Simulation summary

1T-PtTe2 was studied in DFT (PBEsol), where its lattice parameter along the a axis equals 4.044 Å and its lattice constant c equals 5.147 Å. In the lab, it shows a = 4.01, c = 5.2 Å (CdI2 type (C6)). SnO2 in P3121 was studied in DFT-LDA, where its volume equals 15.4 Å³ per atom. Experiment gives SnO2 (P42/mnm) a volume of 11.97 Å³/atom (diffraction). The (11-20) surface of AlBN2 in R3m (7.2 Å film) was studied in DFT (PBE), where its E_vac − E_CBM equals 2.81 eV. A Zr-on-Hf substitution (site 2 of 2) in tetragonal Hf2GeSiO8 in I-4 (substitution level 1/4) was studied in DFT (PBE), where its theoretical largest energy gap near the Fermi level equals 4.114 eV and its theoretical energy gap between occupied and unoccupied states equals 4.114 eV. A neutral vacant Al site (site 3 of 5) in orthorhombic TiCuAl4 in Cmmm (24-atom supercell, elemental reference states) was studied in DFT (PBEsol), where its formation energy equals 0.78 eV. Within DFT (PBE), monoclinic Pb3Cd2Te5 in C2/m is found to have a lowest zone-center optical phonon frequency (negative if imaginary) of 10.62 cm-1. Within DFT (PBEsol), orthorhombic Pb4HfNbTi2O12 in Amm2 (remark: doubtful) is found to have an electronic DOS in a window of about ±0.4 eV centered on the Fermi energy of 0.197 states/eV per atom. Within DFT (PBEsol), an O-on-F substitution in trigonal K2PtF6 in P-3m1 (doped with 16.7% oxygen) (remark: doubtful) is found to have a lattice parameter along the a axis of 5.733 Å, a lattice constant c of 4.576 Å, a mean dopant–nearest-neighbour distance of 1.845 Å and an atomic volume change ΔΩ/Ω0 of 1.405 %.